First-principles data

r2SCAN predicts that YCo2Ga2B in P4/mmm has a principal EFG component V$_{zz}$ at the Ga site of -0.02 ×10²¹ V/m², a principal EFG component V$_{zz}$ at the B site of 1.61 ×10²¹ V/m², a η$_Q$(B) of 0.00, a magnitude of the B quadrupole coupling constant of 1.58 MHz and a max. NQR freq. (B) of 0.788 MHz.
r²SCAN+rVV10 predicts that Sb$_2$CNH$_3$F$_{14}$ in P2$_1$/m, monoclinic has a principal EFG component V$_{zz}$ at the C site of -1.07 ×10²¹ V/m², a η$_Q$(C) of 0.11, a principal EFG component V$_{zz}$ at the N site of 2.54 ×10²¹ V/m², a η$_Q$(N) of 0.19, a magnitude of the N quadrupole coupling constant of 1.25 MHz and a max. NQR freq. (N) of 1.00 MHz.
r2SCAN predicts that Ag$_2$Ca$_2$Zn$_{15}$ in R-3m, rhombohedral has a principal EFG component V$_{zz}$ at the Ca site of -0.05 ×10²¹ V/m², a η$_Q$(Ca) of 0.00, a magnitude of the Ca quadrupole coupling constant of 0.047 MHz, a max. NQR freq. (Ca) of 0.010 MHz, a principal EFG component V$_{zz}$ at the Ag site of 5.76 ×10²¹ V/m² and a η$_Q$(Ag) of 0.00.
r2SCAN predicts that CuRhY$_2$ in P4/mmm, tetragonal has a principal EFG component V$_{zz}$ at the Y site of 2.87 ×10²¹ V/m², a η$_Q$(Y) of 0.78, a principal EFG component V$_{zz}$ at the Rh site of -0.72 ×10²¹ V/m², a η$_Q$(Rh) of 0.00, a principal EFG component V$_{zz}$ at the Cu site of -0.47 ×10²¹ V/m² and a η$_Q$(Cu) of 0.00.
r2SCAN predicts that Ba$_2$CuLi$_7$N$_4$ in Imm2, orthorhombic has a principal EFG component V$_{zz}$ at the Cu site of -8.47 ×10²¹ V/m², a η$_Q$(Cu) of 0.20, a magnitude of the Cu quadrupole coupling constant of 45.0 MHz and a max. NQR freq. (Cu) of 22.7 MHz.
r²SCAN+rVV10 gives SnIrS3 in P21/m a principal EFG component V$_{zz}$ at the Sn site of -4.91 ×10²¹ V/m² and a η$_Q$(Sn) of 0.36.
r2SCAN predicts that CoLa$_2$Ni$_2$ in Immm, orthorhombic has a principal EFG component V$_{zz}$ at the La site of 9.34 ×10²¹ V/m², a η$_Q$(La) of 0.60, a magnitude of the La quadrupole coupling constant of 46.5 MHz, a max. NQR freq. (La) of 9.59 MHz, a principal EFG component V$_{zz}$ at the Co site of -1.51 ×10²¹ V/m² and a η$_Q$(Co) of 0.44.
r2SCAN gives Cr4Mn5Al in P4/mmm a principal EFG component V$_{zz}$ at the Al site of -0.73 ×10²¹ V/m², a η$_Q$(Al) of 0.00, a magnitude of the Al quadrupole coupling constant of 2.58 MHz and a max. NQR freq. (Al) of 0.775 MHz.
r²SCAN+U predicts that AtFeNa$_2$O$_6$ in P2$_1$/c, monoclinic has a principal EFG component V$_{zz}$ at the Na site of -0.76 ×10²¹ V/m², a η$_Q$(Na) of 0.37, a magnitude of the Na quadrupole coupling constant of 1.92 MHz, a max. NQR freq. (Na) of 0.984 MHz, a principal EFG component V$_{zz}$ at the Fe site of -0.73 ×10²¹ V/m² and a η$_Q$(Fe) of 0.82.
r2SCAN predicts that HfMg$_2$Sn in P4/mmm, tetragonal has a principal EFG component V$_{zz}$ at the Mg site of 1.64 ×10²¹ V/m², a η$_Q$(Mg) of 1, a magnitude of the Mg quadrupole coupling constant of 7.91 MHz, a max. NQR freq. (Mg) of 2.09 MHz, a principal EFG component V$_{zz}$ at the Hf site of -4.14 ×10²¹ V/m² and a η$_Q$(Hf) of 0.00.
r2SCAN predicts that GdLaO$_8$P$_2$ in I-4m2, tetragonal has a principal EFG component V$_{zz}$ at the La site of -7.24 ×10²¹ V/m², a η$_Q$(La) of 0.00, a magnitude of the La quadrupole coupling constant of 36.1 MHz, a max. NQR freq. (La) of 7.73 MHz, a principal EFG component V$_{zz}$ at the Gd site of -11.1 ×10²¹ V/m² and a η$_Q$(Gd) of 0.00.
r²SCAN+rVV10 gives Hg$_3$S$_4$Tl$_2$ in C2/c, monoclinic a principal EFG component V$_{zz}$ at the Tl site of -11.6 ×10²¹ V/m² and a η$_Q$(Tl) of 0.92.
r2SCAN gives Ni$_3$RuY$_2$ in R-3m, rhombohedral a principal EFG component V$_{zz}$ at the Y site of 1.01 ×10²¹ V/m², a η$_Q$(Y) of 0.00, a principal EFG component V$_{zz}$ at the Ni site of -2.13 ×10²¹ V/m², a η$_Q$(Ni) of 0.34, a magnitude of the Ni quadrupole coupling constant of 8.35 MHz and a max. NQR freq. (Ni) of 4.25 MHz.
r2SCAN gives La$_3$NiRu in Pmmn, orthorhombic a principal EFG component V$_{zz}$ at the Ni site of 3.88 ×10²¹ V/m², a η$_Q$(Ni) of 0.72, a magnitude of the Ni quadrupole coupling constant of 15.2 MHz, a max. NQR freq. (Ni) of 8.22 MHz, a principal EFG component V$_{zz}$ at the Ru site of 4.17 ×10²¹ V/m² and a η$_Q$(Ru) of 0.24.
r2SCAN gives LaMg$_6$Y$_2$ in P6/mmm, hexagonal a principal EFG component V$_{zz}$ at the Mg site of 1.22 ×10²¹ V/m², a η$_Q$(Mg) of 0.17, a magnitude of the Mg quadrupole coupling constant of 5.85 MHz and a max. NQR freq. (Mg) of 1.75 MHz.
r2SCAN predicts that calcite CCaO$_3$ in R-3c, rhombohedral has a principal EFG component V$_{zz}$ at the Ca site of -1.38 ×10²¹ V/m², a η$_Q$(Ca) of 0.00, a magnitude of the Ca quadrupole coupling constant of 1.37 MHz, a max. NQR freq. (Ca) of 0.293 MHz, a principal EFG component V$_{zz}$ at the C site of 3.13 ×10²¹ V/m² and a η$_Q$(C) of 0.00. In experiments on it, the quadrupole coupling is 1.39 MHz (for Ca, give or take 0.1, for ⁴³Ca, by nuclear magnetic resonance).